Simulation summary

Calculations on MgPdTe (F-43m, No. 216) with PET-MAD-S 1.6 (machine-learned potential) yield a polycrystalline P-wave velocity of 4.145 km/s, a polycrystalline transverse sound velocity of 2.071 km/s and a Debye temperature from elastic constants of 248.3 K.

With DFT-PBEsol, we obtain for ZrSc₃Ag₄Ga₄ (C2/m, No. 12) a polycrystalline P-wave velocity of 4.824 km/s, a polycrystalline transverse sound velocity of 2.673 km/s and a Debye temperature from elastic constants of 339.1 K.

With DFT-PBEsol, we obtain for SnSiGe₅C (Cm, No. 8) a polycrystalline P-wave velocity of 5.159 km/s, a polycrystalline transverse sound velocity of 2.988 km/s and a Debye temperature from elastic constants of 361.3 K.

With DFT-PBEsol, we obtain for HfCrPt4 (Pmmm) (remark: not the ground state) a polycrystalline P-wave velocity of 4.303 km/s, a polycrystalline transverse sound velocity of 2.184 km/s and a Debye temperature from elastic constants of 293.6 K.

With MACE-MPA-0 (machine-learned potential), we obtain for ZrAgZn2 (F-43m) a polycrystalline P-wave velocity of 4.330 km/s, a polycrystalline transverse sound velocity of 2.008 km/s and a Debye temperature from elastic constants of 260.6 K.

With DFT-PBEsol, we obtain for BaSrGe (F-43m, No. 216) a polycrystalline P-wave velocity of 3.094 km/s, a polycrystalline transverse sound velocity of 1.645 km/s and a Debye temperature from elastic constants of 161.4 K.

With PET-MAD-S 1.6 (machine-learned potential), we obtain for HfAgCuIn (F-43m, No. 216) a polycrystalline P-wave velocity of 3.875 km/s, a polycrystalline transverse sound velocity of 1.870 km/s and a Debye temperature from elastic constants of 241.0 K.

With PET-MAD-S 1.6 (machine-learned potential), we obtain for MgCdAl4O8 (F-43m) a polycrystalline P-wave velocity of 8.219 km/s, a polycrystalline transverse sound velocity of 4.341 km/s and a Debye temperature from elastic constants of 670.8 K.

Calculations on AlGaN₂ (Cm, No. 8) with DFT-PBEsol yield a polycrystalline P-wave velocity of 8.545 km/s, a polycrystalline transverse sound velocity of 4.878 km/s and a Debye temperature from elastic constants of 727.6 K.

In the lab, W (Im-3m) shows a transverse speed of sound of 2.9 km/s. In the lab, W (Pm-3n) shows a longitudinal speed of sound of 4.907 km/s (film, picosecond ultrasonics). In the lab, W (bcc, Im-3m) shows a Debye temperature of 315 K (calorimetric). With PET-OMAD-S (machine-learned potential), we obtain for A15 wolfram a polycrystalline P-wave velocity of 5.024 km/s, a polycrystalline transverse sound velocity of 2.640 km/s and a Debye temperature from elastic constants of 349.2 K.

Calculations on HfTa₂CN₂ (Immm, No. 71) with DFT-PBEsol yield a polycrystalline P-wave velocity of 5.987 km/s, a polycrystalline transverse sound velocity of 3.327 km/s and a Debye temperature from elastic constants of 496.3 K.

Calculations on In₂GaAl₂As₅ (Imm2, No. 44) with DFT-PBEsol yield a polycrystalline P-wave velocity of 4.744 km/s, a polycrystalline transverse sound velocity of 2.637 km/s and a Debye temperature from elastic constants of 299.8 K.

With PET-OMat-S (machine-learned potential), we obtain for KTlGeCl₆ (F-43m, No. 216) a polycrystalline P-wave velocity of 2.233 km/s, a polycrystalline transverse sound velocity of 1.163 km/s and a Debye temperature from elastic constants of 127.3 K.

With PET-OMAD-S (machine-learned potential), we obtain for CaAg₂La (Fm-3m, No. 225) a polycrystalline P-wave velocity of 3.372 km/s, a polycrystalline transverse sound velocity of 1.701 km/s and a Debye temperature from elastic constants of 192.1 K.

Calculations on NiPt5Cu4Ga2 (C2/m) with DFT-PBEsol yield a polycrystalline P-wave velocity of 4.580 km/s, a polycrystalline transverse sound velocity of 2.208 km/s and a Debye temperature from elastic constants of 312.5 K.

With DFT-r2SCAN, we obtain for Au₂Ni₃AgIn₂ (C222, No. 21) a polycrystalline P-wave velocity of 3.851 km/s, a polycrystalline transverse sound velocity of 1.498 km/s and a Debye temperature from elastic constants of 203.1 K.

Calculations on ZnCd₃STe₃ (Cm, No. 8) with DFT-PBEsol yield a polycrystalline P-wave velocity of 3.522 km/s, a polycrystalline transverse sound velocity of 1.730 km/s and a Debye temperature from elastic constants of 186.3 K.

With PET-MAD-S 1.6 (machine-learned potential), we obtain for ZnHfF₆ (Fm-3m, No. 225) a polycrystalline P-wave velocity of 5.314 km/s, a polycrystalline transverse sound velocity of 2.649 km/s and a Debye temperature from elastic constants of 349.9 K.

With DFT-PBEsol, we obtain for Pt₄Sn₃SiS₄ (P1, No. 1) a polycrystalline P-wave velocity of 4.835 km/s, a polycrystalline transverse sound velocity of 2.638 km/s and a Debye temperature from elastic constants of 332.3 K.

Experiment gives NbCr2 (Fd-3m) a Debye temperature of 453.9 K (from elastic constants, from measured elastic moduli). Calculations on C15 NbCr₂ (Fd-3m, No. 227) with PET-OMAD-S (machine-learned potential) yield a polycrystalline P-wave velocity of 5.048 km/s, a polycrystalline transverse sound velocity of 1.592 km/s and a Debye temperature from elastic constants of 226.6 K.

With PET-OMAD-S (machine-learned potential), we obtain for ZrPd2Cd (Fm-3m) a polycrystalline P-wave velocity of 4.393 km/s, a polycrystalline transverse sound velocity of 1.924 km/s and a Debye temperature from elastic constants of 250.9 K.

Calculations on Zr₆Ag₃AlIn₂ (Cmmm, No. 65) with DFT-PBEsol yield a polycrystalline P-wave velocity of 4.700 km/s, a polycrystalline transverse sound velocity of 2.432 km/s and a Debye temperature from elastic constants of 300.1 K.

With DFT-PBEsol, we obtain for PtSbSe (Pmn2₁, No. 31) a polycrystalline P-wave velocity of 3.973 km/s, a polycrystalline transverse sound velocity of 1.808 km/s and a Debye temperature from elastic constants of 216.2 K.

With DFT (LDA), we obtain for InGa₂AlAsSb₃ (Cm, No. 8) a polycrystalline P-wave velocity of 4.316 km/s, a polycrystalline transverse sound velocity of 2.455 km/s and a Debye temperature from elastic constants of 268.2 K.

With DFT (LDA), we obtain for NaCl-type calcium monotelluride a polycrystalline P-wave velocity of 4.199 km/s, a polycrystalline transverse sound velocity of 2.453 km/s and a Debye temperature from elastic constants of 260.8 K.

Calculations on Rh3CoGa2 (P2/m) with DFT-PBEsol (remark: doubtful: it relaxed to a cell whose proportions differ from the given one's by over 8%) yield a polycrystalline P-wave velocity of 5.337 km/s, a polycrystalline transverse sound velocity of 2.426 km/s and a Debye temperature from elastic constants of 345.9 K.

With PET-MAD-S 1.6 (machine-learned potential), we obtain for WIrGe (F-43m, No. 216) a polycrystalline P-wave velocity of 4.273 km/s, a polycrystalline transverse sound velocity of 1.679 km/s and a Debye temperature from elastic constants of 219.0 K.

With DFT-PBEsol, we obtain for WMoPt₂ (I4/mmm, No. 139) a polycrystalline P-wave velocity of 5.341 km/s, a polycrystalline transverse sound velocity of 2.951 km/s and a Debye temperature from elastic constants of 397.1 K.

With PET-MAD-S 1.6 (machine-learned potential), we obtain for NaBaHgBi (F-43m, No. 216) a polycrystalline P-wave velocity of 2.112 km/s, a polycrystalline transverse sound velocity of 0.919 km/s and a Debye temperature from elastic constants of 95.44 K.

Calculations on ScRhSe (F-43m) with DFT-PBEsol yield a polycrystalline P-wave velocity of 5.104 km/s, a polycrystalline transverse sound velocity of 2.413 km/s and a Debye temperature from elastic constants of 308.2 K.

With DFT-PBEsol, we obtain for Mg4TaNbN6 (C2) a polycrystalline P-wave velocity of 6.933 km/s, a polycrystalline transverse sound velocity of 3.731 km/s and a Debye temperature from elastic constants of 538.8 K.

With DFT-PBEsol, we obtain for Al₈P₅Sb₃ (Pm, No. 6) a polycrystalline P-wave velocity of 6.028 km/s, a polycrystalline transverse sound velocity of 3.309 km/s and a Debye temperature from elastic constants of 384.3 K.